First-principles data

Task: estimate the GFN1-xTB (tight binding) result for InN (F-43m).
Answer: transverse sound velocity vt of the polycrystalline aggregate 2.235 km/s and ΘD (elastic) 287.7 K
In experiments on InN (P63mc), the Debye temperature is 674 K (300 K).

Task: estimate the GGA-PBE result for B2 AlIr (Pm-3m) (remark: doubtful: the smearing may have much effect on the result).
Answer: transverse sound velocity vt of the polycrystalline aggregate 2.619 km/s and ΘD (elastic) 365.0 K

Q: What does GGA-PBEsol give for MgCdZn2S4 (Amm2)?
A: The transverse sound velocity vt of the polycrystalline aggregate is 2.500 km/s and the ΘD (elastic) is 301.3 K.

Q: What does GGA-PBEsol give for SnSiO4 (Pnc2)?
A: The transverse sound velocity vt of the polycrystalline aggregate is 3.887 km/s and the ΘD (elastic) is 605.4 K.

Q: What does GGA-PBEsol give for BC2As (Pmm2)?
A: The transverse sound velocity vt of the polycrystalline aggregate is 6.444 km/s and the ΘD (elastic) is 1007 K.

Task: estimate the GGA-PBEsol result for Al3SbAs2 (P3m1).
Answer: transverse sound velocity vt of the polycrystalline aggregate 2.985 km/s and ΘD (elastic) 338.4 K

Task: estimate the Stillinger-Weber (force field) result for ZnHgCdSe3 (C222_1).
Answer: transverse sound velocity vt of the polycrystalline aggregate 1.960 km/s and ΘD (elastic) 220.0 K

Task: estimate the MACE-MPA-0 (machine-learned potential) result for HgCd3STe3 (Ima2).
Answer: transverse sound velocity vt of the polycrystalline aggregate 1.506 km/s and ΘD (elastic) 155.5 K

Task: estimate the GGA-PBE result for ScLuSi2O7 (C2).
Answer: transverse sound velocity vt of the polycrystalline aggregate 3.765 km/s and ΘD (elastic) 542.7 K

Q: What does GGA-PBE give for PbCsClI2 (Pmmm)?
A: The transverse sound velocity vt of the polycrystalline aggregate is 0.962 km/s and the ΘD (elastic) is 90.35 K.

Task: estimate the PET-OMAD-S+D3(BJ) (machine-learned potential) result for In4Al2B2Sb3As5 (C2).
Answer: transverse sound velocity vt of the polycrystalline aggregate 2.329 km/s and ΘD (elastic) 268.9 K

Task: estimate the r²SCAN result for Al3GaAs3Sb (R3m).
Answer: transverse sound velocity vt of the polycrystalline aggregate 3.122 km/s and ΘD (elastic) 355.6 K

Task: estimate the GGA-PBE result for hexagonal tungsten trioxide (P6/mmm).
Answer: transverse sound velocity vt of the polycrystalline aggregate 4.247 km/s and ΘD (elastic) 564.6 K
In experiments on WO3 (phase not stated), the Debye temperature is 380 K (1 to 55 K, calorimetric, heat capacity).

Q: What does SevenNet-l3i5 (machine-learned potential) give for Al2GaScO6 (R32) (R32 chemical order, 75% hetero-pairs)?
A: The transverse sound velocity vt of the polycrystalline aggregate is 4.657 km/s and the ΘD (elastic) is 722.2 K.

Q: What does LDA give for Al2AsSb (P3m1)?
A: The transverse sound velocity vt of the polycrystalline aggregate is 2.933 km/s and the ΘD (elastic) is 331.0 K.

Q: What does GGA-PBEsol give for MoNb (Cmmm)?
A: The transverse sound velocity vt of the polycrystalline aggregate is 2.938 km/s and the ΘD (elastic) is 386.8 K.
In experiments on Nb0.5Mo0.5 (alloy, bcc, Im-3m), the Debye temperature is 380 K (calorimetric).

Q: What does GGA-PBEsol give for W2Zn3Mg3N8 (Pm)?
A: The transverse sound velocity vt of the polycrystalline aggregate is 3.059 km/s and the ΘD (elastic) is 439.8 K.

Task: estimate the GGA-PBE result for Ga4Al2P3As3 (P3m1).
Answer: transverse sound velocity vt of the polycrystalline aggregate 3.293 km/s and ΘD (elastic) 386.7 K

Q: What does GGA-PBE give for face-centered cubic rhodium?
A: The transverse sound velocity vt of the polycrystalline aggregate is 3.569 km/s and the ΘD (elastic) is 488.9 K.
Experiment gives it a transverse speed of sound of 3470 m/s and a Debye temperature of 480 K (fcc).

Task: estimate the LDA result for wurtzite boron phosphide.
Answer: transverse sound velocity vt of the polycrystalline aggregate 7.434 km/s and ΘD (elastic) 1081 K
Experimentally, BP (F-43m) has a Debye temperature of 985 K.

Q: What does r2SCAN+rVV10 give for Al2In2P3Sb (Pm)?
A: The transverse sound velocity vt of the polycrystalline aggregate is 2.930 km/s and the ΘD (elastic) is 333.0 K.

Q: What does GGA-PBE give for HgZn4Te5 (Imm2)?
A: The transverse sound velocity vt of the polycrystalline aggregate is 1.843 km/s and the ΘD (elastic) is 195.2 K.

Task: estimate the GGA-PBE result for SnZnTe2 (Cm).
Answer: transverse sound velocity vt of the polycrystalline aggregate 1.594 km/s and ΘD (elastic) 171.0 K

Task: estimate the PET-MAD-S 1.6 (machine-learned potential) result for SnSrSe2 (Imma).
Answer: transverse sound velocity vt of the polycrystalline aggregate 2.346 km/s and ΘD (elastic) 251.8 K

Q: What does MACE-MPA-0+D3(BJ) (machine-learned potential) give for InAgSTe (C2) (C2 configuration)?
A: The transverse sound velocity vt of the polycrystalline aggregate is 1.329 km/s and the ΘD (elastic) is 146.5 K.

Q: What does GGA-PBE give for spinel zinc indate (Fd-3m)?
A: The transverse sound velocity vt of the polycrystalline aggregate is 2.998 km/s and the ΘD (elastic) is 421.9 K.

Task: estimate the GGA-PBE result for SnGe2SiO8 (Pmmm).
Answer: transverse sound velocity vt of the polycrystalline aggregate 4.532 km/s and ΘD (elastic) 695.2 K

Task: estimate the PBEsol+D3(BJ) result for CuCl (Fm-3m).
Answer: transverse sound velocity vt of the polycrystalline aggregate 1.459 km/s and ΘD (elastic) 199.5 K
As measured, CuCl (F-43m) has a Debye temperature of 179 K. As measured, CuCl (zincblende, F-43m) has a transverse speed of sound of 1.456 km/s (Hill average from single-crystal stiffnesses, ultrasonic pulse).

Task: estimate the MACE-MPA-0 (machine-learned potential) result for CuNi2Ir (I4/mmm).
Answer: transverse sound velocity vt of the polycrystalline aggregate 2.711 km/s and ΘD (elastic) 392.6 K

Task: estimate the GGA-PBE result for ZnMg3O4 (Pm-3m).
Answer: transverse sound velocity vt of the polycrystalline aggregate 4.870 km/s and ΘD (elastic) 750.9 K

Task: estimate the GGA-PBE result for fcc aluminum.
Answer: transverse sound velocity vt of the polycrystalline aggregate 3.199 km/s and ΘD (elastic) 420.5 K
When Al (Fm-3m) is measured, the transverse speed of sound is 3.04 km/s (298 K) and the Debye temperature is 398 K (fcc).

Task: estimate the GGA-PBEsol result for yttrium niobate (YNbO4) (Cmmm).
Answer: transverse sound velocity vt of the polycrystalline aggregate 3.862 km/s and ΘD (elastic) 546.1 K